compound  symmetry  case  functional  remark  volume [Å³/atom]  measured
NiRh$_6$Co  I4/mmm, tetragonal  -  DFT (r2SCAN)  doubtful  13.1  -
GaAgS$_2$  R3m, rhombohedral  -  PET-MAD-S 1.6 (machine-learned potential)  -  19.0  GaAgS2 (I-42d): volume = 21.30 Å³/atom (diffraction)
PdAuAl2  P-3m1  -  MACE-MPA-0 (machine-learned potential)  -  17.8  -
SnAlCa$_6$O$_2$  Fm$\bar{3}$m, cubic  +1.5% (001) biaxial strain  DFT (PBEsol)  -  22.2  -
In$_4$P$_3$As  R3m, rhombohedral  -  DFT (r2SCAN)  -  26.4  -
ZrPt5Co2  I4/mmm  no spin  DFT (PBEsol)  -  14.3  -
ZnMgO$_2$  I$\bar{4}$2d, tetragonal  -  DFT-LDA  -  11.6  -
ZnCu$_2$Pt$_2$  R$\bar{3}$m, rhombohedral  -  PET-OMat-S (machine-learned potential)  -  14.0  -
PtNiCo$_2$W$_2$Ti$_2$  Cmmm, orthorhombic  +1% (001) biaxial strain  DFT (r2SCAN)  -  13.6  -
Sn$_6$Ru$_5$Mn  C2/m, monoclinic  -  r2SCAN+rVV10  -  19.5  -
PbPd$_7$P$_2$  I4/mmm, tetragonal  -2.4% (001) biaxial strain  PET-OMat-S (machine-learned potential)  -  15.9  -
Cd$_4$MgS$_4$Te  I$\bar{4}$m2, tetragonal  -  MACE-MPA-0 (machine-learned potential)  -  27.5  -
SnIn$_2$ZnP$_4$  Fmm2, orthorhombic  -  DFT (r2SCAN)  -  24.1  -
MnRhNi6  Fmmm  -  DFT (PBEsol)  -  11.1  -
1T-TiS$_2$  -  ε_[0001] = +1%, uniaxial  rev-vdW-DF2  -  18.8  unstrained TiS2 (P-3m1): volume = 18.96 Å³/atom (diffraction)
CoPt2In3  P-3m1  -  rVV10  -  18.1  -
BeZnSi2As4  I-42m  -  DFT (PBEsol)  -  20.0  -
BiVO3  R3c  -  DFT (r2SCAN)  -  12.3  -
C$_4$H$_{12}$Pb  Pnma, orthorhombic  -  CHGNet 0.3.0+D3(BJ) (machine-learned potential)  -  8.6  -
HfWTi2Si4  Pmm2  at 6 GPa  DFT (PBEsol)  -  14.7  -
Al$_3$NiFe$_2$  P4/mmm, tetragonal  -  EAM (force field)  -  13.4  -
Ti4AlSiC2  P-6m2  -  DFT (PBEsol)  -  13.1  -
BiAuCa  P6$_3$mc, hexagonal  -1.5% (0001) biaxial strain  DFT (PBEsol)  -  25.0  unstrained BiAuCa (F-43m): volume = 26.80 Å³/atom (diffraction)
ZrFe$_4$Hf  F$\bar{4}$3m, cubic  -  PET-OMat-S (machine-learned potential)  -  14.2  -
Bi$_2$HgAgSr$_2$  P3m1, trigonal  -1.5% (0001) biaxial strain  DFT (PBEsol)  -  30.0  -
Si10H16O5  P1  at 2 GPa  rVV10  -  12.1  -
AuAgPd$_2$W$_2$  Imma, orthorhombic  -  MACE-MPA-0 (machine-learned potential)  -  16.4  -
Ni$_7$PdGe$_4$  P$\bar{3}$m1, trigonal  -  r2SCAN+rVV10  -  11.8  -
CuO  Fm-3m  -  SevenNet-l3i5 (machine-learned potential)  -  9.5  CuO (C2/c): volume = 10.11 Å³/atom (diffraction)
RhNi$_3$Nb$_4$  Pmmm, orthorhombic  -  r2SCAN+rVV10  -  14.3  -
AlLiRb$_2$H$_6$  Fm$\bar{3}$m, cubic  -  HSE12  -  13.1  -
SnNi$_2$La$_2$SiAs$_2$  P4mm, tetragonal  +1% (001) biaxial strain  PET-MAD-S 1.6 (machine-learned potential)  -  21.5  -